DFT results

Q: What does DFT-r2SCAN give for Sc3TeSe in P21/m?
A: The density of states within about 0.2 eV of the Fermi energy is 0.793 states/eV per atom.

Q: What does SevenNet-l3i5 (machine-learned potential) give for BaZrO3 in R-3?
A: The cell volume per atom is 16.9 A^3/atom.
Experimentally, BaZrO3 (Pm-3m) has a volume of 14.73 Å³/atom (diffraction).

Q: What does DFT-HSE06 give for ordered AlP0.25As0.25Sb0.5(11-20) surface in P3m1, #156 (10.3 Å slab)?
A: The electron affinity χ is 3.72 eV.

Q: What does MACE-MPA-0 (machine-learned potential) give for the (110) surface of V4Fe5Al in P4/mmm (4.0 Å film)?
A: The surface energy per unit area is 2.24 J m-2.

Q: What does MACE-MPA-0 (machine-learned potential) give for Ti2Ni2AlBi(110) surface in I-42d, #122 (6.2 Å slab)?
A: The surface energy per unit area is 1.31 J m-2.

Task: estimate the DFT-PBEsol result for the (110) surface of Ti8N3O2 in C2/m (5.0 Å film).
Answer: workfunction 3.57 eV

Task: estimate the optPBE-vdW result for a neutral Pd-on-Si antisite (next to 4 Co, 4 Pd and 1 Pt) in Co2PtPdSi2 in P4mm (24-atom cell).
Answer: density of states within about 0.4 eV of the Fermi energy 0.917 states/eV per atom, spin polarization P close to the Fermi level -21.93 %, M_tot per cell 4.356 Bohr magnetons and highest spin moment of any atom 0.855 Bohr magnetons

Task: estimate the DFT-PBEsol result for NbPtCu4 in F-43m (remark: doubtful: the average over energy may be far from the value at the Fermi level itself, and can even change the other way).
Answer: density of states within about 0.4 eV of the Fermi energy 0.489 states/eV per atom

Task: estimate the DFT-r2SCAN result for Pd_Rh in HfRhCoIn in I-4m2, #119 (1 out of 8).
Answer: density of states within about 0.4 eV of the Fermi energy 0.319 states/eV per atom, spin polarization P close to the Fermi level 1.61 %, M_tot per cell 0.179 Bohr magnetons and highest spin moment of any atom 1.560 Bohr magnetons

Task: estimate the SCAN+rVV10 result for Ca2PbSnO6(010) surface in P2_1/c, #14 (11.6 Å slab) (remark: doubtful: it includes the strain energy of another functional's geometry).
Answer: surface energy per unit area 1.44 J m-2

Task: estimate the DFT-r2SCAN result for AuO(110) surface in I4_1/a, #88 (12.0 Å slab).
Answer: surface energy per unit area 0.80 J m-2

Task: estimate the DFT-PBEsol result for Zr_Mo in MoAl5 in P6_322, #182 (1 out of 8) (remark: doubtful).
Answer: substitution energy 0.27 eV

Q: What does DFT-HSE06 give for V_Pt^0 in Mg4YPt2 in P4_2/mnm, #136 (28-atom host supercell, chemical potentials taken from the elemental phases) (remark: doubtful: it includes the strain energy of another functional's geometry)?
A: The formation energy E_f is 2.89 eV.

Task: estimate the DFT-PBEsol result for P_Al in delafossite CuAlO2 in R-3m, #166 (1 out of 16).
Answer: calculated largest gap near EF 1.470 eV and calculated gap between the highest occupied and lowest unoccupied levels 1.470 eV

Q: What does DFT-HSE06 give for Ni3InN in Pm-3m?
A: The density of states within about 0.4 eV of the Fermi energy is 0.200 states/eV per atom.

Task: estimate the DFT-PBEsol result for Ti_Ta in TaRuNiCu in Pmmm, #47 (1 out of 8).
Answer: density of states within about 0.4 eV of the Fermi energy 0.312 states/eV per atom

Q: What does DFT (LDA) give for Mg_Ni^0 in MgNi4As2 in P4_2/mnm, #136 (calculated in a cell of 28 atoms)?
A: The density of states within about 0.4 eV of the Fermi energy is 0.593 states/eV per atom.

Task: estimate the rVV10 result for P_S (site 1 of 3) in MoReS3Te in Pm, #6 (8.33% P substitution) (remark: doubtful: the cells may differ in a second way, such as a distortion that only some of them made, so their differences needn't come from the stated change).
Answer: density of states within about 0.4 eV of the Fermi energy 0.429 states/eV per atom

Q: What does DFT-PBEsol give for Cr_Sn in Sr2SnO4 in P4_2/ncm, #138 (1 out of 4)?
A: The M_tot per cell is 2 Bohr magnetons and the highest spin moment of any atom is 1.713 Bohr magnetons.

Q: What does DFT-HSE06 give for V_Ni^0 (next to 6 Cu, 2 Ni and 4 Sn) in Ni3Cu3Sn2 in Pmmm, #47 (32-atom host supercell, chemical potentials taken from the elemental phases) (remark: doubtful: it includes the strain energy of another functional's geometry)?
A: The formation energy E_f is 0.68 eV.

Q: What does DFT-r2SCAN give for W_Hf in Hf2InN in P6_3/mmc, #194 (1 out of 16)?
A: The a is 3.212 Å, the unit-cell edge length c is 14.80 Å, the average bond length at the dopant site (3 nearest neighbors) is 2.247 Å and the relative change in mean atomic volume is -1.218 %.

Q: What does DFT-PBEsol give for a neutral Al vacancy in FeAlF6 in R-3 (32-atom cell)?
A: The M_tot per cell is 17 Bohr magnetons and the highest spin moment of any atom is 4.076 Bohr magnetons.

Q: What does DFT-HSE06 give for a (100)-cut slab of CaMgPd (film thickness ~14 Å)?
A: The workfunction is 3.71 eV.

Task: estimate the DFT-PBEsol result for the (010) surface of Ag2PdF4 in P21/c (13.1 Å film).
Answer: surface energy per unit area 0.38 J m-2

Q: What does r2SCAN+D3(BJ)-ATM give for V_Zn^0 (site 2 of 5) in CdZn5SSe5 in Cm, #8 (36-atom host supercell, chemical potentials taken from the elemental phases)?
A: The formation energy E_f is 3.80 eV.

Q: What does MACE-MPA-0 (machine-learned potential) give for Co_Al^0 (site 2 of 2) in TiCo4Al3 in I4/mmm, #139 (32-atom host supercell, chemical potentials taken from the elemental phases)?
A: The formation energy E_f is 1.76 eV.

Q: What does DFT-HSE06 give for AuAg(110) surface in Pmma, #51 (12.2 Å slab) (remark: doubtful: it includes the strain energy of another functional's geometry)?
A: The surface energy per unit area is 0.96 J m-2.

Task: estimate the DFT (LDA) result for BaCoGa4 in Pmma.
Answer: density of states within about 0.4 eV of the Fermi energy 0.485 states/eV per atom

Q: What does DFT-r2SCAN give for Au substituting for Cd (next to 2 S and 2 Se) in Cd3ZnS3Se in Amm2 (1 in 12)?
A: The M_tot per cell is 1 Bohr magnetons and the highest spin moment of any atom is 0.196 Bohr magnetons.

Q: What does DFT-r2SCAN give for HfCu2In(110) surface in Fm-3m, #225 (6.7 Å slab)?
A: The workfunction is 4.59 eV.

Q: What does DFT-HSE06 give for V_Y^0 in YBiO2F2 in P-4m2, #115 (calculated in a cell of 24 atoms)?
A: The calculated largest gap near EF is 2.021 eV, the calculated gap between the highest occupied and lowest unoccupied levels is 1.485 eV, the M_tot per cell is 1 Bohr magnetons and the highest spin moment of any atom is 0.218 Bohr magnetons.

Task: estimate the DFT (LDA) result for Sc5GeTe4(100) surface in I4/m, #87 (18.2 Å slab) (remark: doubtful: it includes the strain energy of another functional's geometry).
Answer: surface energy per unit area 0.95 J m-2